rev-vdW-DF2 gives PbI2 in Pmmn, orthorhombic an average volume per atom of 43.4 Å³/atom. Experiment gives PbI2 (R-3m) a volume of 41.84 Å³/atom (diffraction).
r²SCAN predicts that Cs2PaF7 in C2/c, monoclinic has an average volume per atom of 18.5 Å³/atom. In experiments on Cs2PaF7 (C2/c), the volume is 18.07 Å³/atom (100 K, diffraction).
r²SCAN+rVV10 gives HgSO4 in Pmn21, orthorhombic an average volume per atom of 12.6 Å³/atom. In experiments on it, the volume is 12.59 Å³/atom (diffraction).
r²SCAN gives GdPtPb in P-62m an average volume per atom of 23.1 Å³/atom.
r²SCAN+rVV10 gives CsIrPtGe3 in P3m1, trigonal (spin polarisation off) an average volume per atom of 22.6 Å³/atom.
r²SCAN predicts that TmPt2 in Fd-3m has an average volume per atom of 18.2 Å³/atom. Experimentally, TmPt2 (Fd-3m) has a volume of 17.97 Å³/atom (diffraction).
r²SCAN+rVV10 predicts that Li2PdCl6 in Fddd, orthorhombic has an average volume per atom of 20.9 Å³/atom.
r²SCAN gives Ra2Rh5B4 in Fmmm, orthorhombic an average volume per atom of 15.6 Å³/atom.